We ran r2SCAN meta-GGA on potassium hexafluoroarsenate in R-3 and found that its total (electronic + ionic) dielectric constant is 5.2.
When MgCdZnS3 in P1 is calculated with r2SCAN meta-GGA, the total (electronic + ionic) dielectric constant is 7.9.
We ran r2SCAN meta-GGA on Cd2MgCaSe4 in P2/m (remark: doubtful) and found that its total (electronic + ionic) dielectric constant is 27.6.
When SrCaW2O8 in I-4 is calculated with DFT (PBEsol), the total (electronic + ionic) dielectric constant is 10.7.
We ran r2SCAN meta-GGA on CsRbAg2Se2 in P4mm (keeping the CsRbNa2Se2 lattice) (remark: doubtful) and found that its total (electronic + ionic) dielectric constant is 15.9.
We ran DFT (PBEsol) on Sr6GeO8 in Fm-3m and found that its total (electronic + ionic) dielectric constant is 15.3.
We ran r2SCAN meta-GGA on ScInW2O8 in P-3m1 (at 6 GPa) and found that its total (electronic + ionic) dielectric constant is 11.5.
We ran r2SCAN meta-GGA on Rb2AuH5 in I4mm and found that its total (electronic + ionic) dielectric constant is 5.7.
We ran r2SCAN meta-GGA on YGaCO in R-3m and found that its total (electronic + ionic) dielectric constant is 19.2.
When gallium vanadate in I-4 is calculated with DFT (PBEsol), the total (electronic + ionic) dielectric constant is 5.6.
When copper aluminum sulfide in P63/mmc is calculated with r2SCAN+D3(BJ)-ATM, the total (electronic + ionic) dielectric constant is 9.2. In the lab, CuAlS2 (I-42d) shows a static permittivity of 7.
When Cs2Rb2BeAsP in R3m (under biaxial strain of +2.25% in the (0001) plane, other dimensions fixed) is calculated with r2SCAN+D3(BJ)-ATM (remark: doubtful), the total (electronic + ionic) dielectric constant is 8.7.